{"compound": "Sn2PbBaO6", "space_group": "Pmm2", "method": "GGA-PBEsol", "remark": "without LO-TO splitting", "top optical phonon [cm-1]": 682}
{"compound": "In3LaSi2", "space_group": "P6/mmm", "method": "PET-OMAD-S (machine-learned potential)", "remark": "without LO-TO splitting", "top optical phonon [cm-1]": 266}
{"compound": "ZrSnBa2O6", "space_group": "P4/mmm", "method": "MACE-MPA-0 (machine-learned potential)", "remark": "without LO-TO splitting", "top optical phonon [cm-1]": 662}
{"compound": "ScAsSe2Te", "system": "freestanding sheet, lattice parameters set to ScSbSe2Te values", "method": "r²SCAN+D3(BJ)", "remark": "without LO-TO splitting", "top optical phonon [cm-1]": 250}
{"compound": "CdMgTe2", "space_group": "P4/mmm", "system": "-1.5% [001] uniaxial strain", "method": "GGA-PBEsol", "remark": "without LO-TO splitting", "top optical phonon [cm-1]": 194}
{"compound": "cubic SrTiO3", "space_group": "Pm-3m", "system": "at 16 GPa", "method": "r²SCAN", "remark": "without LO-TO splitting", "top optical phonon [cm-1]": 636, "observed": "SrTiO3 (cubic perovskite, Pm-3m) at ambient pressure: highest zone-centre phonon = 546.1 cm⁻¹ (single crystal, 300 K, FTIR reflectivity)"}
{"compound": "BiScO3", "space_group": "R3c", "system": "on the lattice of BiFeO3", "method": "GGA-PBE", "remark": "without LO-TO splitting", "top optical phonon [cm-1]": 701}
{"compound": "NaCs2Br3", "space_group": "P-3m1", "system": "lattice parameters set to Cs2NaCl3 values", "method": "PET-MAD-S 1.6 (machine-learned potential)", "remark": "without LO-TO splitting", "top optical phonon [cm-1]": 177}